Co$_2$NiGe (Cmcm, no. 63); r2SCAN; largest atomic moment: 1.69 μB; magnetisation: 0.00 T; size of the spin polarisation at Fermi level: 0.0 %; lead of parallel spins over the best other order: -47.4 meV per magnetic atom
Ru2Br5Cl13 (P1); r2SCAN+rVV10 (remark: the magnetic order is undecided); largest atomic moment: 1.17 μB; magnetisation: 0.00 T; lead of parallel spins over the best other order: -1 meV per magnetic atom
RuVF$_8$ (P2/c, no. 13); r2SCAN+U (remark: the magnetic order is undecided); largest atomic moment: 1.07 μB; magnetisation: 0.00 T; lead of parallel spins over the best other order: -25 meV per magnetic atom
Cs$_4$LiNi$_3$O$_8$ (Amm2, no. 38); r2SCAN (remark: the magnetic order is undecided); largest atomic moment: 0.90 μB; magnetisation: 0.00 T; lead of parallel spins over the best other order: -1 meV per magnetic atom
ScMnP (Pnma, no. 62); r2SCAN; largest atomic moment: 3.23 μB; magnetisation: 0.75 T; size of the spin polarisation at Fermi level: 87 %; lead of parallel spins over the best other order: 16.8 meV per magnetic atom
Au2MnAl (P4/mmm); r2SCAN; largest atomic moment: 4.19 μB; magnetisation: 0.00 T; size of the spin polarisation at Fermi level: 0.0 %; lead of parallel spins over the best other order: -12 meV per magnetic atom [experiment: Au2MnAl (Fm-3m): saturation magnetisation 0.406 T (0 K)]
PbLa$_2$MnO$_6$ (Fm-3m, no. 225); r2SCAN+U; largest atomic moment: 3.75 μB; magnetisation: 0.00 T; size of the spin polarisation at Fermi level: 0.0 %; lead of parallel spins over the best other order: -151.8 meV per magnetic atom
Cs2PtO4 (I4/mmm); r2SCAN+rVV10; largest atomic moment: 0.46 μB; magnetisation: 0.00 T; lead of parallel spins over the best other order: -3 meV per magnetic atom
U$_2$ScSb$_3$As$_2$ (I4/mmm, no. 139); r2SCAN+rVV10; largest atomic moment: 2.17 μB; magnetisation: 0.00 T; size of the spin polarisation at Fermi level: 0.0 %; lead of parallel spins over the best other order: -85 meV per magnetic atom
TiNbO$_4$ (I4$_1$md, no. 109); r2SCAN+U; largest atomic moment: 0.65 μB; magnetisation: 0.00 T; lead of parallel spins over the best other order: -5 meV per magnetic atom
W$_2$Mo$_2$N$_3$F$_9$ (P1, no. 1); r2SCAN+U; largest atomic moment: 1.36 μB; magnetisation: 0.00 T; lead of parallel spins over the best other order: -8 meV per magnetic atom
Mn3Al (Pm-3n); PBE; largest atomic moment: 1.24 μB; magnetisation: 0.00 T; size of the spin polarisation at Fermi level: 0.0 %; lead of parallel spins over the best other order: -26 meV per magnetic atom
CsFeVSe$_4$ (I-4, no. 82); r2SCAN; largest atomic moment: 3.29 μB; magnetisation: 0.00 T; lead of parallel spins over the best other order: -11 meV per magnetic atom
Cs$_3$NiO$_4$ (I-42m, no. 121); r2SCAN+rVV10; largest atomic moment: 2.12 μB; magnetisation: 0.00 T; lead of parallel spins over the best other order: -4 meV per magnetic atom
hafnium iron ruthenium germanide (HfFeRu₄Ge₂) (I4₁/amd); PBE; largest atomic moment: 3.04 μB; magnetisation: 0.41 T; size of the spin polarisation at Fermi level: 76 %; lead of parallel spins over the best other order: 48 meV per magnetic atom
Dy$_2$VO$_5$ (P2$_1$/c, no. 14); r2SCAN+U (remark: 4f moments left out); largest atomic moment: 0.71 μB; magnetisation: 0.00 T; lead of parallel spins over the best other order: -2 meV per magnetic atom
Ni$_2$MnIrO$_6$ (R3, no. 146); r2SCAN; largest atomic moment: 2.46 μB; magnetisation: 0.00 T; size of the spin polarisation at Fermi level: 100 %; lead of parallel spins over the best other order: -50 meV per magnetic atom
TiCrH$_4$ (P4/mmm, no. 123); r2SCAN; largest atomic moment: 2.48 μB; magnetisation: 0.74 T; size of the spin polarisation at Fermi level: 4 %; lead of parallel spins over the best other order: 48 meV per magnetic atom
BaSrCo$_2$O$_5$ (Pmmm, no. 47); r2SCANh; largest atomic moment: 2.84 μB; magnetisation: 0.00 T; lead of parallel spins over the best other order: -329 meV per magnetic atom
CuMn$_2$F$_6$ (P2$_1$/c, no. 14); r2SCAN+U (remark: the magnetic order is undecided); largest atomic moment: 4.23 μB; magnetisation: 1.02 T; lead of parallel spins over the best other order: -38.1 meV per magnetic atom
SrMgCo2O6 (C2/c); r2SCAN+U; largest atomic moment: 2.88 μB; magnetisation: 0.00 T; lead of parallel spins over the best other order: -260.2 meV per magnetic atom
CoPd$_5$P (P4/mmm, no. 123); r2SCAN; largest atomic moment: 2.48 μB; magnetisation: 0.33 T; size of the spin polarisation at Fermi level: 13 %; lead of parallel spins over the best other order: 6 meV per magnetic atom
copper dichloride (Cc, no. 9); r2SCAN+rVV10; largest atomic moment: 0.57 μB; magnetisation: 0.00 T; lead of parallel spins over the best other order: -3 meV per magnetic atom [experiment: CuCl2 (monoclinic layered, C2/m): ordered moment 0.5 μB (for Cu, 2 K, neutron powder diffraction)]
Sc$_3$Co$_5$Sb$_3$ (Imm2, no. 44); PBE; largest atomic moment: 1.00 μB; magnetisation: 0.20 T; size of the spin polarisation at Fermi level: 87 %; lead of parallel spins over the best other order: 22 meV per magnetic atom
GaCrF$_6$ (R-3, no. 148); r2SCAN+U; largest atomic moment: 2.42 μB; magnetisation: 0.38 T; lead of parallel spins over the best other order: 1 meV per magnetic atom
VRh$_2$Zn (Fm-3m, no. 225); PBE; largest atomic moment: 0.54 μB; magnetisation: 0.16 T; size of the spin polarisation at Fermi level: 58 %; lead of parallel spins over the best other order: 9 meV per magnetic atom
Fe$_3$AlO$_6$ (R3, no. 146); r2SCAN; largest atomic moment: 3.80 μB; magnetisation: 0.60 T; lead of parallel spins over the best other order: -262 meV per magnetic atom
Hf$_5$CoBi$_3$ (P6$_3$/mcm, no. 193); r2SCAN; largest atomic moment: 0.63 μB; size of the spin polarisation at Fermi level: 0.0 %
UAsN (P4/nmm, no. 129); r2SCAN+rVV10 (remark: the magnetic order is undecided); largest atomic moment: 1.42 μB; magnetisation: 0.38 T; size of the spin polarisation at Fermi level: 83 %; lead of parallel spins over the best other order: 0.0 meV per magnetic atom
BaRhAsH (P4/nmm, no. 129); r2SCAN (remark: the magnetic order is undecided); largest atomic moment: 0.31 μB; magnetisation: 0.05 T; size of the spin polarisation at Fermi level: 26 %; lead of parallel spins over the best other order: 0.0 meV per magnetic atom
Li$_5$Fe$_2$N$_4$ (I222, no. 23); PBE; largest atomic moment: 2.13 μB; magnetisation: 0.00 T
Mn$_7$O$_6$F$_2$ (P2/m, no. 10); r2SCAN+U; largest atomic moment: 4.24 μB; magnetisation: 0.00 T; lead of parallel spins over the best other order: -100 meV per magnetic atom